According to rVV10, tetragonal BaC₂ (space group I4/mmm) has a volume per atom of 23.0 Å³ per atom.

According to PBE, Mn₂Al₃Si₃O₁₁(OH)₃ (space group P2₁/m) has a shear modulus (isotropic average) of 71.2 GPa, a polycrystalline elastic modulus E of 180 GPa, an aggregate Poisson's ratio of 0.260, a C11 of 197 GPa, a C12 of 82.2 GPa and a C13 of 75.6 GPa.

According to LDA, pyrochlore La2Hf2O7 (space group Fd-3m) (remark: the highest polar mode's) has a TO(Γ) frequency of 505 cm-1.

According to HSE06, ZnTe (space group F-43m) (on the r2SCAN+rVV10 structure) has a calculated band gap of 2.29 eV. When it is measured, the band gap is 2.28 eV (zincblende, 300 K).

At the PBE level, Heusler Ru₂MnGa (space group Fm3̄m) (remark: in its own antiferromagnetic order) shows a net spin moment of 0.00 μB/atom.

At the r2SCANh level, bismuthinite (Bi₂S₃) shows a formation energy of -0.41 eV/atom. Experiment gives it a formation enthalpy of -143.1 kJ/mol (298 K, tabulated standard enthalpy of formation).

According to r2SCAN, CdCl2-type NiI₂ has a cell length a of 3.958 Å and a length of lattice vector c of 20.625 Å. Measurements on it find a = 3.9 Å (rhombohedral layered, hexagonal setting, XRD).

According to r2SCAN-L, Zr₅Pb₃ (space group P6₃/mcm) has a cell length a of 8.641 Å and a length of lattice vector c of 5.874 Å. Experimentally, Zr5Pb3 (P63/mcm) has a = 8.53 Å (Mn5Si3 type).